Na3LiNb4O12 [C2], -1.5% biaxial strain in the (001) plane | DFT (r2SCAN) (remark: doubtful) | average electron effective mass: 2.93 mₑ
MgZn$_{2}$O$_{3}$ [Cmc2$_{1}$], (001) in-plane biaxial strain of +1.5% | PBE+D3(BJ) | calculated E$_{gap}$: 1.53 eV; vs experimental value: MgZn2O3 (alloy, P63mc): band gap 3.99 eV (film, optical transmission)
ZrW$_{2}$TiSi$_{4}$ [Pm], [010]–[001] shear strain: +1.5% | DFT (PBEsol) | mean nearest-neighbour (NN) spacing: 2.510 Å | shortest bond length from Zr to its first coordination sphere: 2.562 Å | longest Zr–neighbour distance in the first coordination sphere: 2.741 Å
SrAl$_{2}$ZrO$_{6}$ [I$\bar{4}$2m] | DFT (PBEsol) | formation energy: -3.09 eV atom⁻¹
GeSi$_{2}$N$_{4}$ [Pm], (001) in-plane biaxial strain of +0.8% | GFN1-xTB (tight binding) | hole effective mass (harmonic mean over directions): 1.946 mₑ | energy difference ΔE with respect to the unstrained lattice: 1.234 meV/atom | average in-plane normal stress (+ tensile, − compressive): 2.158 GPa
AlB$_{3}$N$_{3}$As [Pmm2] | optB88-vdW | average electron effective mass: 0.58 mₑ
BaO [P4/nmm] | HSE06@PBE | calculated lowest direct bandgap: 5.126 eV; vs experimental value: BaO (NaCl type, Fm-3m): smallest direct gap 3.98 eV (single crystal, 2 K, direct gap at X point)
BiVAs$_{2}$Br$_{2}$ [Pmm2] | AM05 | net spin moment: 0.00 μB/atom
CoAl$_{3}$ [P4/mmm] | DFT (PBE) | single-crystal elastic constant C33: 148.2 GPa | single-crystal elastic constant C44: 7.28 GPa | ν$_{VRH}$: 0.378
W$_{6}$Mo [Fmmm] | PET-OMat-S (machine-learned potential) | bulk modulus K: 287 GPa
HfZr3Se8 [P-3m1], +1.5% biaxial strain in the (0001) plane, other dimensions held | MACE-MPA-0+D3(BJ) (machine-learned potential) | energy difference ΔE with respect to the unstrained lattice: 4.122 meV/atom | average in-plane normal stress (+ tensile, − compressive): 1.741 GPa
NbSSe [P$\bar{3}$m1] | rev-vdW-DF2 | a-axis lattice constant: 3.389 Å | cell length c: 12.23 Å | theoretical density: 5.566 g cm⁻³ | mean nearest-neighbour (NN) spacing: 2.519 Å
BaPbSn2O6 [Amm2] | PET-OMat-S (machine-learned potential) | atomic volume: 14.5 Å³ per atom
MnFe7 [Cmmm] | MEAM (force field) | bulk modulus K: 169 GPa
ZnSnN$_{2}$ [R3m], pressure: 9 GPa | PBE+D3 | calculated E$_{gap}$: 0.00 eV
Zn$_{4}$SeS$_{3}$ [P$\bar{4}$3m] | revPBE+D3(BJ) | hole effective mass (harmonic mean over directions): 0.348 mₑ
NaInO$_{2}$ [P4mm] | DFT (PBEsol) | atomic volume: 14.3 Å³ per atom
TaSn$_{3}$Se$_{8}$, 2D form, biaxial strain ε$_{∥}$ = +3% | PET-OMat-S (machine-learned potential) | energy difference ΔE with respect to the unstrained lattice: 15.49 meV/atom | average in-plane stress σ$_{2D}$ (+ tensile, − compressive): 1.787 N/m
Ge$_{11}$Si$_{3}$ [Cm] | DFT (LDA) (remark: doubtful: it includes the strain energy of another functional's geometry) | formation energy: 0.01 eV atom⁻¹
ZnIn$_{2}$Se$_{4}$ [Aem2] | PBE+D3 | average electron effective mass: 0.11 mₑ
HfO₆SnZr [P3m1], at p = 15 GPa | GW (G0W0@PBE) | calculated E$_{gap}$: 4.29 eV
HfZr$_{3}$N$_{4}$ [P4/mmm], (001) in-plane biaxial strain of +2.4% | DFT (PBE) | a-axis lattice constant: 3.319 Å | cell length c: 9.057 Å | theoretical density: 8.460 g cm⁻³ | mean nearest-neighbour (NN) spacing: 2.253 Å | shortest bond length from Hf to its first coordination sphere: 2.232 Å | longest Hf–neighbour distance in the first coordination sphere: 2.347 Å
Mg2YCP [P4mm] | DFT (PBEsol) | formation energy: -0.47 eV atom⁻¹
Al$_{4}$PAs$_{3}$ [R3m] | GFN1-xTB (tight binding) | lowest Γ-point phonon frequency excluding acoustic modes (imaginary reported as negative): 39.85 cm-1
Pb$_{2}$ZrTiO$_{6}$ [I4mm], +1% uniaxial deformation along [100] | PET-OMat-S (machine-learned potential) | atomic volume: 14.1 Å³ per atom
Nb$_{4}$VC$_{2}$N$_{3}$ [P$\bar{6}$m2] | DFT (PBEsol) | average DOS within approximately ±0.2 eV of the Fermi level: 0.488 states/eV per atom
beta′-CuZn | DFT (PBEsol) | average DOS within approximately ±0.2 eV of the Fermi level: 0.245 states/eV per atom | average electron speed at the Fermi level: 13.49 10⁵ m/s | Voigt–Reuss–Hill shear modulus: 33.57 GPa | isotropic Young's modulus in the Voigt–Reuss–Hill (VRH) scheme: 93.14 GPa | single-crystal elastic constant C11: 141.9 GPa | single-crystal elastic constant C12: 135.7 GPa; vs experimental value: shear modulus 36.9 GPa (298 K, Hill average of single-crystal elastic constants, ultrasonic), C11 129 GPa, C12 109.7 GPa (298 K, adiabatic); CuZn (bcc): Young's modulus 98.067 GPa (polycrystal)
HfZrTi$_{2}$O$_{8}$ [C222], (001) in-plane biaxial strain of +3% | PET-MAD-S 1.6 (machine-learned potential) | energy difference ΔE with respect to the unstrained lattice: 13.23 meV/atom | average in-plane normal stress (+ tensile, − compressive): 5.542 GPa
zinc-blende SiGe [F-43m] | DFT (PBE) | atomic volume: 22.0 Å³ per atom
Ni$_{2}$CuSn [F$\bar{4}$3m] | DFT (PBE) | a-axis lattice constant: 6.005 Å | theoretical density: 9.193 g cm⁻³ | mean nearest-neighbour (NN) spacing: 2.600 Å | shortest bond length from Ni to its first coordination sphere: 2.600 Å | longest Ni–neighbour distance in the first coordination sphere: 2.600 Å
MgZnO2 [Pmn21], +1% biaxial strain in the (001) plane, other dimensions held | PBE+D3(BJ) | calculated lowest direct bandgap: 1.791 eV; vs experimental value: MgZnO2 (alloy, P63mc): band gap 4.5 eV (film)
TiWRh4 [F-43m] | SCAN | average DOS within approximately ±0.2 eV of the Fermi level: 1.474 states/eV per atom